First-principles data

formula & symmetry & system & observed & method & remark & result \\
\hline
PbFe6O10 & F23, no. 196 & - & - & r2SCAN+U & - & maximum local magnetic moment 3.70 μ_B; spontaneous magnetization 0.00 T; energy gain of the FM state over the most stable alternative spin configuration -256.1 meV per magnetic atom \\
Mg4SnB2 & R-3m, no. 166 & - & - & r2SCAN & - & D_calc 3.32 g/cm^3; E_compound − E_competing phases 135 meV atom⁻¹; atomization energy per atom 3.27 eV atom⁻¹; DOS at EF 0.29 per eV per atom \\
ZrNbMoN5 & P21/c, no. 14 & - & - & r2SCAN & - & V/N 13.3 A^3/atom \\
BaMg5Bi4 & P-3m1, no. 164 & - & - & r2SCAN+rVV10 & - & D_calc 5.93 g/cm^3; E_compound − E_competing phases 7 meV atom⁻¹; atomization energy per atom 2.69 eV atom⁻¹ \\
Al3CO2 & P3 & no spin & - & r2SCAN+rVV10 & - & V/N 10.4 A^3/atom \\
CuIn2Si2N5 & C2 & - & - & r2SCAN & - & D_calc 5.92 g/cm^3; E_compound − E_competing phases 111 meV atom⁻¹; atomization energy per atom 4.73 eV atom⁻¹ \\
K3Fe2Co4As6 & C2/m, no. 12 & double counting: fixed, kelvin: 600 & - & r2SCAN+DMFT at 600 K with a fixed double counting & - & minimum of the magnetic-ion character at the VBM and at the CBM (DMFT, 0 if gapless or if the gap is set by a wide band) 0.00 % \\
Hf2W3Tc2Zn & P4/mmm & compare: mixture & - & LDA & - & V0 (LDA) 15.81 A^3/atom; LDA formation energy -0.185 eV atom⁻¹ \\
CuMn3F8 & C2/m, no. 12 & (11-1) facet & - & r2SCAN+U & may be polar & surface energy σ 0.45 J/m2 \\
BiSi2O4 & R32, no. 155 & - & - & r2SCAN+rVV10 & - & calculated energy gap 1.63 eV \\
Ca2Gd2O5 & C2/m, no. 12 & - & - & r2SCAN & - & D_calc 6.07 g/cm^3; E_compound − E_competing phases 41 meV atom⁻¹; atomization energy per atom 6.39 eV atom⁻¹ \\
Mg5CrAs4 & P21/m, no. 11 & - & - & r2SCAN+rVV10 & - & E_f -0.62 eV atom⁻¹ \\
ZnGaAsPo & R3m, no. 160 & - & - & r2SCAN & - & D_calc 6.46 g/cm^3; E_compound − E_competing phases 81 meV atom⁻¹; atomization energy per atom 2.64 eV atom⁻¹; DOS at EF 0.01 per eV per atom \\
Sr3YGaN4 & P-1, no. 2 & without spin polarization & - & r2SCAN & - & E_f -0.99 eV atom⁻¹ \\
GaMo3N5 & Cm, no. 8 & - & - & r2SCAN & the magnetic order is undecided & magnetic moment per atom 0.00 μ_B/atom \\
SrWBS5 & P-1, no. 2 & - & - & r2SCAN & - & D_calc 4.07 g/cm^3; E_compound − E_competing phases 48 meV atom⁻¹; atomization energy per atom 4.93 eV atom⁻¹ \\
Cu3FeGaRh3O9 & P3m1, no. 156 & - & - & r2SCAN+U+rVV10 & the magnetic order is undecided & magnetic moment per atom 0.00 μ_B/atom \\
MnZrO3 & R3c, no. 161 & - & - & r2SCAN & - & magnetic moment per atom 0.00 μ_B/atom \\
TeO3 & R-3c & - & band gap = 3.25 eV (VF3-type rhombohedral (phase I, beta-TeO3), powder) & r2SCANh & - & calculated energy gap 2.91 eV \\
Cu3AlAs2 & P31m, no. 157 & - & - & r2SCAN+rVV10 & - & D_calc 6.17 g/cm^3; E_compound − E_competing phases 78 meV atom⁻¹; atomization energy per atom 3.83 eV atom⁻¹; DOS at EF 0.14 per eV per atom \\
Sn2Nb2O5 & P21/c, no. 14 & - & - & r2SCAN+rVV10 & - & V/N 15.8 A^3/atom \\
Tl4SnS3 & Cm & - & Tl4SnS3 (tetragonal, P4/ncc): density = 7.84 g/cm³ & r2SCAN+rVV10 & - & D_calc 7.25 g/cm^3; atomization energy per atom 3.18 eV atom⁻¹ \\
ZrNb3Mn8 & P3m1, no. 156 & without spin polarization & - & r2SCAN & - & D_calc 8.50 g/cm^3; atomization energy per atom 4.08 eV atom⁻¹; DOS at EF 1.531 per eV per atom \\
Sr4BiSbTe & I212121, no. 24 & - & - & r2SCAN+rVV10 & - & rigidity modulus 22 GPa; Young's modulus (Y) 55 GPa \\